## CoNiSi₄ (space group #59), ε_biax = +3% in the (100) plane
DFT-PBEsol results
computed band gap: 0.00 eV

## CuInSn₂O₆ (space group #146)
r²SCAN+rVV10 results
density of states within about 0.2 eV of the Fermi level: 0.738 states/eV per atom

## palladium monotelluride (space group #216)
DFT-PBEsol results
transverse speed of sound in a polycrystal: 0.577 km/s
elastic Debye temperature: 66.06 K
experimental value: PdTe (NiAs-type hexagonal, P63/mmc): Debye temperature = 213 K (single crystal, calorimetric, low-temperature specific heat)

## BePb3S4 (space group I-42m), on the lattice of BeHg3S4
DFT-PBEsol results
computed band gap: 0.00 eV

## C₁₂H₆Te₆ (space group #15)
optB86b-vdW results
remark: doubtful
mean electron effective mass: 2.17 m_e

## Zr₃Pd₅ (space group #123), +2.25% [110] uniaxial strain, lateral dimensions fixed
DFT-r2SCAN results
mean distance to the nearest neighbour: 2.794 Å
shortest distance from Pd to its first shell of neighbours: 2.754 Å
longest distance from Pd to its first shell of neighbours: 2.997 Å

## silver dicyanamide (space group #62), external pressure of 6 GPa
DFT-PBEsol results
volume: 11.8 Å³/atom
experimental value: AgC2N3 (Pnma) at ambient pressure: volume = 14.53 Å³/atom (diffraction)

## TaRhCoPt (space group Pmmm), +1% uniaxial strain along [001]
DFT (LDA) results
net magnetic moment: 0.05 μB/atom

## cubic perovskite SrNbO3 (space group Pm-3m), +1.6% biaxial strain in the (111) plane, other dimensions held
DFT (LDA) results
computed band gap: 0.00 eV

## LiCu2TaSeS3 (space group C2)
DFT-HSE06 results
density: 4.229 g/cm³
mean distance to the nearest neighbour: 2.347 Å
lattice constant a: 11.21 Å
lattice constant b: 11.21 Å
lattice constant c: 8.216 Å
β of the conventional cell: 131.7 °

## W₃Ta₂MoAl₂ (space group #6)
HSE12s results
computed band gap: 0.00 eV

## LiVPO₅ (space group #62)
DFT-r2SCAN results
net magnetic moment: 0.12 μB/atom

## HfSi5N8 (space group F-43m)
SevenNet-0+D3(BJ) (machine-learned potential) results
remark: without LO-TO splitting
highest zone-center phonon frequency: 1144 cm-1

## Zr2Sn (space group P63/mmc)
OFR2 results
volume: 21.7 Å³/atom

## Pb5SnS5Te (space group P3m1), -1.5% biaxial strain in the (0001) plane, other dimensions held
rev-vdW-DF2 results
density of states within about 0.4 eV of the Fermi level: 0.084 states/eV per atom
energy relative to the unstrained cell: 3.649 meV/atom
mean in-plane stress, positive in tension: -1.349 GPa

## ordered Sn₀.₅Ge₂.₅N₄ (space group #216)
DFT-HSE06 results
volume: 10.4 Å³/atom